CaAg (Cmcm): calculated and measured properties

### Formation energy
| source | value | notes |
|---|---|---|
| PBE+D3(BJ) | -0.284 eV/atom | calculated |
| DFT-LDA | -0.339 eV/atom | calculated |
| DFT (PBE) | -0.339 eV/atom | calculated |
| PET-OMAD-S (machine-learned potential) | -0.305 eV/atom | calculated |
| the RPA on formation and cohesion (on r2SCAN's orbitals) | -0.26 eV/atom | calculated |
| optB88-vdW | -0.409 eV/atom | calculated |
| optB86b-vdW | -0.352 eV/atom | calculated |
| PET-OMat-S (machine-learned potential) | -0.342 eV/atom | calculated |
| HSE06 hybrid DFT | -0.286 eV/atom | calculated |
| r2SCAN+rVV10 | -0.282 eV/atom | calculated |
| r2SCAN meta-GGA | -0.306 eV/atom | calculated |
| AM05 | -0.282 eV/atom | calculated |
| PET-MAD-S 1.6 (machine-learned potential) | -0.308 eV/atom | calculated |
| DFT (PBEsol) | -0.307 eV/atom | calculated |
| lab | -56 kJ/mol, or -0.2902 eV/atom | formation enthalpy, alpha-TlI type, solution calorimetry |
| lab | -56 kJ/mol, or -0.29 eV per atom | formation enthalpy, by solution calorimetry |

### Volume
| source | value | notes |
|---|---|---|
| PET-OMAD-S (machine-learned potential) | 25.71 Å³/atom | calculated |
| DFT (PBEsol) | 25.86 Å³/atom | calculated |
| optB86b-vdW | 26.04 Å³/atom | calculated |
| DFT-LDA | 24.68 Å³/atom | calculated |
| r2SCAN+rVV10 | 26.26 Å³/atom | calculated |
| r2SCAN meta-GGA | 26.8 Å³/atom | calculated |
| optB88-vdW | 26.4 Å³/atom | calculated |
| PET-OMat-S (machine-learned potential) | 27.38 Å³/atom | calculated |
| AM05 | 26.3 Å³/atom | calculated |
| r2SCAN+SOC | 26.8 Å³/atom | calculated |
| DFT (PBE) | 27.41 Å³/atom | calculated |
| HSE06 hybrid DFT | 27.77 Å³/atom | calculated |
| PET-MAD-S 1.6 (machine-learned potential) | 26.79 Å³/atom | calculated |
| the RPA on the volume (on r2SCAN's orbitals) | 26.5 Å³/atom | calculated |
| lab | 27.05 Å³/atom | diffraction |
| lab | 27.22 Å³/atom | diffraction |

### Melting point
| source | value | notes |
|---|---|---|
| r2SCAN meta-GGA | 904.8 K | calculated |
| DFT (PBEsol) | 906.2 K | calculated |
| lab | 938 K | Congruent melting point |